DFT results

We ran DFT (PBE) on a V(Ga)⁰ center (site 2 of 2) in Al2GaN3 (Cm, monoclinic) (calculated in a cell of 36 atoms) and found that its computed width of the largest electronic gap close to EF is 2.259 eV and its computed ε(lowest unoccupied) − ε(highest occupied) is 0.227 eV. In experiments on Al2GaN3 (alloy, P63mc), the band gap is 4.87 eV (film, optical transmittance and reflectance).
We ran LAK on a V(N)⁰ center (site 3 of 3) in ordered Hf0.8Zr0.2N (R-3m, rhombohedral) (calculated in a cell of 30 atoms) and found that its electronic DOS in a window of about ±0.4 eV centered on the Fermi energy is 0.306 states/eV per atom.
We ran MACE-MPA-0+D3(BJ) (machine-learned potential) on a V(Cl)⁰ center in rock-salt AgCl (32-atom supercell, Ag-rich conditions) (remark: doubtful) and found that its ΔEf is 0.91 eV.
We ran vdW-DF2 on the Ni4CoSi10 (001) surface (C2/m, monoclinic) (8.1 Å thick film) and found that its γ_surf is 1.01 J m-2.
When CdNi2O4 (I41/amd) is calculated with MS2 (remark: doubtful: it includes the strain energy of another functional's geometry), the E_form is -1.12 eV/atom.
When O substituting for N in NbN (P-3m1) (1 in 18) is calculated with DFT (PBEsol), the electronic DOS in a window of about ±0.4 eV centered on the Fermi energy is 0.320 states/eV per atom.
We ran hybrid DFT (HSE06) on the (010) surface of SnGeTe2 (Cm) (4.3 Å film) and found that its CBM depth below vacuum is 3.72 eV.
When the MoPt2-type Ni2V (010) surface (8.8 Å thick film) is calculated with DFT (PBEsol), the γ_surf is 3.24 J m-2.
When Ti3CN2 (P-3m1, trigonal) is calculated with PET-OMat-S (machine-learned potential), the V/N is 9.8 A^3/atom.
When Pd2NiCo (P2/m, monoclinic) is calculated with EAM (force field), the V/N is 13.2 A^3/atom.
We ran HSE06@PBE on the ordered Ga0.5Al0.5P (11-20) surface (P3m1, trigonal) (5.8 Å thick film) and found that its CBM depth below vacuum is 4.35 eV.
We ran DFT (PBEsol) on SnSi2Ge3 (P3m1, trigonal) and found that its bulk modulus is 68 GPa.
When the Ga3NSb2 (100) surface (I-4m2, tetragonal) (5.8 Å thick film) is calculated with DFT (PBEsol), the nearest-neighbor distance averaged over all atoms is 2.301 angstrom, the separation of the film's two opposite outermost atomic planes is 4.856 angstrom and the shortest interatomic distance is 1.908 angstrom.
We ran DFT (PBEsol) on the ordered W0.5Mo0.5Si2 (100) surface (Cmmm, orthorhombic) (9.1 Å thick film) and found that its electron work function is 4.39 eV.
When the K2NiF4-type RuBa2O4 (001) surface (13.6 Å thick film) is calculated with DFT (PBE), the γ_surf is 0.37 J m-2.
When an ultrathin sheet of Sn2TiSe6 (C2/m, monoclinic) (1 monolayer) is calculated with PBE+D3(BJ), the nearest-neighbor distance averaged over all atoms is 2.635 angstrom, the separation of the outermost nuclei along the surface normal is 3.253 angstrom, the lattice parameter a is 3.683 angstrom and the cell length b is 19.76 angstrom.